compound	symmetry	case	functional	remark	result	experimental value
C1 Hf2 N2 Ti1	I4/mmm	-	PBE	-	theoretical E_gap 0.00 eV	-
Pt3 V1	Pm-3m	Ta substitutional on vanadium (Ta_V), 1 out of 8	r2SCAN	doubtful: it includes the strain energy of another functional's geometry	substitutional energy -0.91 eV	-
MnP-type platinum silicide	-	(001) slab, 8.9 Å thick layer	PBE	-	work function Φ 4.68 eV	PtSi (Pnma): work function = 5.4 eV (300 K)
α-cristobalite silica	P4_12_12	(100) slab, 5.0 Å thick layer	SevenNet-0+D3(BJ) (machine-learned potential)	-	E_surf 0.82 J m-2	SiO2 (phase not stated): mean surface energy = 0.287 J/m²
InAlSn2O6	R3	neutral In vacancy, 40-atom cell, from the pure elements	PBEsol	-	formation energy E_f 0.51 eV	-
N3 Nb2 Ta1	P-6m2	C substitutional on N (C_N) (next to 3 Nb and 3 Ta), 8.33% C doping	LDA	doubtful	near-Fermi-level density of states (DOS, window half-width ≈ 0.4 eV) 0.207 states/eV per atom	-
alpha-PbO2-type tin dioxide	Pbcn	(001) slab, 10.6 Å thick layer	r2SCAN	-	ionization energy 7.64 eV	SnO2 (rutile, P42/mnm): ionisation energy = 8.5 eV
layered Li2MnO3	C2/m	neutral Li vacancy (V_Li) (site 1 of 3), cell size N_atoms = 36	r2SCAN	doubtful	total spin magnetic moment of the cell 0.003 μB; largest on-site spin moment 2.676 μB	-
Nb1 S3 Se1 W1	P3m1	Zr substitutional on Nb (Zr_Nb), 1 out of 4	LDA	-	near-Fermi-level density of states (DOS, window half-width ≈ 0.4 eV) 0.374 states/eV per atom	-
M'-yttrium tantalate	P2/c	neutral O vacancy (V_O) (4-fold site), cell size N_atoms = 24	PBEsol	-	theoretical largest gap near E_F 2.254 eV; theoretical occupied-unoccupied gap 1.180 eV	YTaO4 (P2/c): optical gap = 5.1 eV (at an unstated temperature, from absorption and luminescence, on a powder)
Ca1 Cd1 O2	P-4m2	neutral Li at an interstitial site (Li_i), pure-element reservoirs, 32-atom supercell	PBEsol	-	formation energy E_f -1.32 eV	-
rhombohedral BiFeO3	R3c	neutral Fe vacancy, 30-atom cell, from the pure elements	PBE	-	formation energy E_f 2.97 eV	-
Al1 Ga1 In1 N3	Cm	neutral N vacancy (V_N) (next to 1 Ga and 3 In), pure-element reservoirs, 36-atom supercell	PET-OMat-S (machine-learned potential)	-	formation energy E_f 0.99 eV	-
O4 Ru1 W1	P-42_1m	(100) slab, 4.8 Å thick layer	r2SCAN	-	electron affinity 4.85 eV	-
Ge1 Ni1 Ti1	Pnma	(010) slab, 3.7 Å thick layer	PBE	-	theoretical E_gap 0.00 eV	-
Nb1 Sn2	Fddd	-	r2SCAN	-	near-Fermi-level density of states (DOS, window half-width ≈ 0.4 eV) 0.481 states/eV per atom	-